- Na2CdMnCl6 (space group R3): HSEsol theoretical largest energy gap near the Fermi level 3.896 eV, theoretical ε(lowest unoccupied) − ε(highest occupied) 3.896 eV, highest spin moment of any atom 4.572 μ_B
- BePbZn6S8 (space group Cm), neutral Be-on-Zn antisite (site 3 of 6), 32-atom cell: r²SCAN+rVV10 theoretical largest energy gap near the Fermi level 1.143 eV, theoretical ε(lowest unoccupied) − ε(highest occupied) 1.143 eV
- gadolinium scandate (space group Pnma, #62): PBEsol0 theoretical largest energy gap near the Fermi level 6.882 eV, theoretical ε(lowest unoccupied) − ε(highest occupied) 6.882 eV, highest spin moment of any atom 6.854 μ_B
- magnesium heptaboride (space group Imma, #74): GW (G0W0 from r²SCAN) theoretical largest energy gap near the Fermi level 2.101 eV, theoretical ε(lowest unoccupied) − ε(highest occupied) 2.101 eV [lab value: band gap 1.9 eV (single crystal, UV-vis spectroscopy)]
- strontium digermanide (space group Pnma, #62): DFT (LDA) theoretical largest energy gap near the Fermi level 0.397 eV, theoretical ε(lowest unoccupied) − ε(highest occupied) 0.397 eV
- Pt2SSe3, Te substituting for Se (site 2 of 2) in a sheet, 1 in 12: DFT-PBEsol theoretical largest energy gap near the Fermi level 1.358 eV, theoretical ε(lowest unoccupied) − ε(highest occupied) 1.358 eV
- ordered Cd0.125Hg0.5Zn0.375Te (space group Cmm2, #35), Bi on the Zn site (BiZn) (site 2 of 2), 1 of 6 replaced: hybrid DFT (HSE06) theoretical largest energy gap near the Fermi level 0.491 eV, theoretical ε(lowest unoccupied) − ε(highest occupied) 0.000 eV
- CsMg3CdAs3 (space group Pmm2, #25), neutral interstitial F atom (F_i), 32-atom supercell: hybrid DFT (HSE06) theoretical largest energy gap near the Fermi level 1.799 eV, theoretical ε(lowest unoccupied) − ε(highest occupied) 0.000 eV
- Rb2VAs2 (space group Ibam, #72), Nb on the vanadium site (Nb_V), 1 of 6 replaced: hybrid DFT (HSE06) theoretical largest energy gap near the Fermi level 0.523 eV, theoretical ε(lowest unoccupied) − ε(highest occupied) 0.523 eV, net spin magnetization integrated over the cell 6 μ_B, highest spin moment of any atom 1.919 μ_B
- lanthanum diselenide (space group C2/m, #12): DFT (r2SCAN) theoretical largest energy gap near the Fermi level 1.561 eV, theoretical ε(lowest unoccupied) − ε(highest occupied) 1.561 eV [lab value: LaSe2 (P21/c): band gap 1.06 eV (film, optical transmission)]
- CaB2SiO6 (space group R-3, #148), Ga on the B site (GaB), 25% Ga-doped: DD-RSH-CAM theoretical largest energy gap near the Fermi level 8.277 eV, theoretical ε(lowest unoccupied) − ε(highest occupied) 8.277 eV
- TiSi2C3 (space group Cm, #8): DFT (LDA) theoretical largest energy gap near the Fermi level 1.504 eV, theoretical ε(lowest unoccupied) − ε(highest occupied) 1.504 eV
- wurtzite-stannite Ag2HgSnS4, Se on the S site (SeS) (site 2 of 3), 1 of 16 replaced: GW (G0W0 from HSE06) theoretical largest energy gap near the Fermi level 0.889 eV, theoretical ε(lowest unoccupied) − ε(highest occupied) 0.889 eV [lab value: undoped Ag2HgSnS4 (wurtzite-stannite, Pmn21): band gap 1.32 eV]
- Sn2O3, Sb substituting for Sn (6-fold site) in a sheet, 1 in 12: WC theoretical largest energy gap near the Fermi level 1.080 eV, theoretical ε(lowest unoccupied) − ε(highest occupied) 0.192 eV
- ScInF4 (space group P-1, #2): r²SCANh theoretical largest energy gap near the Fermi level 3.741 eV, theoretical ε(lowest unoccupied) − ε(highest occupied) 3.741 eV
- hexagonal lithium peroxide: TASK theoretical largest energy gap near the Fermi level 3.537 eV, theoretical ε(lowest unoccupied) − ε(highest occupied) 3.537 eV [lab value: optical gap 3.0 eV (powder, 295 K, UV/Vis diffuse reflectance)]
- Ga7CuTe9 (space group P1, #1), small pair separation: hybrid DFT (HSE06) theoretical largest energy gap near the Fermi level 0.754 eV, theoretical ε(lowest unoccupied) − ε(highest occupied) 0.754 eV
- ScGaAlN3 (space group P3m1, #156), Ti on the Sc site (TiSc), 1 of 4 replaced: DFT-PBEsol theoretical largest energy gap near the Fermi level 0.966 eV, theoretical ε(lowest unoccupied) − ε(highest occupied) 0.000 eV
- ZrTiSnS6, two-dimensional crystal: DFT (r2SCAN) theoretical largest energy gap near the Fermi level 0.848 eV, theoretical ε(lowest unoccupied) − ε(highest occupied) 0.848 eV
- HfTiPtS6 (space group P3m1, #156), neutral Pt self-interstitial (Pt_i), 36-atom supercell: DD-RSH-CAM theoretical largest energy gap near the Fermi level 0.660 eV, theoretical ε(lowest unoccupied) − ε(highest occupied) 0.660 eV
- SrBi2O4 (space group C2/m): DD-r²SCANH theoretical largest energy gap near the Fermi level 4.561 eV, theoretical ε(lowest unoccupied) − ε(highest occupied) 4.561 eV
- SnGe7SeTe7 (space group P1), neutral Se-on-Te antisite (site 6 of 7), 32-atom cell: PBEsol0 theoretical largest energy gap near the Fermi level 0.770 eV, theoretical ε(lowest unoccupied) − ε(highest occupied) 0.770 eV
- Ga4Al2P3As3 (space group Pm, #6): hybrid DFT (HSE06) theoretical largest energy gap near the Fermi level 1.935 eV, theoretical ε(lowest unoccupied) − ε(highest occupied) 1.935 eV
- K2CoS2 (space group Ibam, #72): hybrid DFT (HSE06) (remark: not the ground state) theoretical largest energy gap near the Fermi level 2.701 eV, theoretical ε(lowest unoccupied) − ε(highest occupied) 2.701 eV, highest spin moment of any atom 2.586 μ_B
- In5Al2Sb7 (space group Cm, #8), Cd on the In site (CdIn) (site 1 of 5), 1 of 15 replaced: hybrid DFT (HSE06) theoretical largest energy gap near the Fermi level 0.616 eV, theoretical ε(lowest unoccupied) − ε(highest occupied) 0.000 eV
- Rb2Zn3S4 (space group Ibam, #72), Se on the S site (SeS), 1 of 16 replaced: DFT-PBEsol theoretical largest energy gap near the Fermi level 2.603 eV, theoretical ε(lowest unoccupied) − ε(highest occupied) 2.603 eV
- ordered Hg0.25Zn0.75Te (space group Pmm2, #25), neutral interstitial F atom (F_i), 32-atom supercell: hybrid DFT (HSE06) theoretical largest energy gap near the Fermi level 1.493 eV, theoretical ε(lowest unoccupied) − ε(highest occupied) 0.000 eV
- ordered In0.5Ga0.5S0.5Se0.5, two-dimensional crystal: HSE03 theoretical largest energy gap near the Fermi level 2.111 eV, theoretical ε(lowest unoccupied) − ε(highest occupied) 2.111 eV
- Ga3Al2BAs6 (space group P1, #1), Zn on the Al site (ZnAl) (site 1 of 2), 1 of 4 replaced: hybrid DFT (HSE06) theoretical largest energy gap near the Fermi level 0.848 eV, theoretical ε(lowest unoccupied) − ε(highest occupied) 0.000 eV
- KYO2 (space group P63/mmc, #194): hybrid DFT (HSE06) theoretical largest energy gap near the Fermi level 5.715 eV, theoretical ε(lowest unoccupied) − ε(highest occupied) 5.715 eV
- ordered Hf0.75Zr0.25S0.75Se1.25 (space group P1, #1), I on the Se site (ISe) (site 1 of 5), 1 of 10 replaced: DFT (LDA) theoretical largest energy gap near the Fermi level 0.346 eV, theoretical ε(lowest unoccupied) − ε(highest occupied) 0.000 eV
- BaMnCO3F2 (space group P63/m, #176), H on the O site (HO), 1 of 18 replaced: DD-r²SCANH (remark: doubtful) theoretical largest energy gap near the Fermi level 4.226 eV